{"formula": "Bi2MoO6", "sg": "No. 14", "xc": "r²SCAN+D3", "remark": "D3 may have made this false", "static permittivity": 28.2}
{"formula": "Ag2MoO4", "sg": "No. 227", "xc": "revPBE", "static permittivity": 16.7, "measured": "static permittivity = 8.08 (ceramic, microwave frequency, sintered at 450 °C)"}
{"formula": "chalcopyrite ZnSnP2", "sg": "I-42d", "xc": "DFT (PBEsol)", "static permittivity": 14.7, "measured": "static permittivity = 10 (chalcopyrite, 300 K)"}
{"formula": "CaSi2B2O8", "sg": "No. 62", "xc": "r²SCAN+D3", "static permittivity": 6.9, "measured": "static permittivity = 6.74 (by parallel-plate capacitance, on a single crystal)"}
{"formula": "BaNd2CuO5", "sg": "P4/mbm", "xc": "revPBE", "static permittivity": 30.0, "measured": "static permittivity = 22.1 (ceramic, microwave frequency)"}
{"formula": "α-Al2O3", "sg": "R-3c", "xc": "HSEsol", "static permittivity": 9.7, "measured": "static permittivity = 9 (ceramic, 95% density)"}
{"formula": "RTA (RbTiO(AsO4))", "xc": "RPBE", "static permittivity": 18.8}
{"formula": "rock-salt KBr", "sg": "Fm-3m", "xc": "r²SCAN0", "static permittivity": 4.7, "measured": "static permittivity = 4.9 (B1, at 100 Hz to 10 GHz)"}
{"formula": "NiO", "sg": "No. 225", "xc": "r²SCAN+rVV10, with HSE06's ε∞", "static permittivity": 12.0, "measured": "static permittivity = 12 (298 K, above 100 kHz)"}
{"formula": "zinc-blende ZnS", "sg": "F-43m", "xc": "r2SCAN meta-GGA", "static permittivity": 8.5, "measured": "static permittivity = 8.37 (cubic (-43m))"}
{"formula": "beta-CdP2", "sg": "No. 96", "xc": "HSE06+D3", "static permittivity": 9.6}
{"formula": "xenotime TbPO4", "xc": "r²SCAN+D3", "static permittivity": 8.3, "measured": "static permittivity = 8.5 (ceramic, microwave frequency)"}
{"formula": "NdScO3", "sg": "No. 62", "xc": "RPBE", "static permittivity": 30.4, "measured": "static permittivity = 27 (polycrystal, 298 K)"}
{"formula": "scheelite-type KIO4", "xc": "r²SCAN+rVV10", "static permittivity": 5.7, "measured": "static permittivity = 5.09 (scheelite structure, polycrystal, 298 K)"}
{"formula": "montebrasite (LiAl(PO4)(OH))", "xc": "r²SCAN+D3", "static permittivity": 6.8}
{"formula": "double perovskite Sr2AlNbO6", "xc": "r²SCAN+rVV10", "static permittivity": 24.4, "measured": "static permittivity = 19 (ceramic, at 8.3 GHz, sintered in oxygen)"}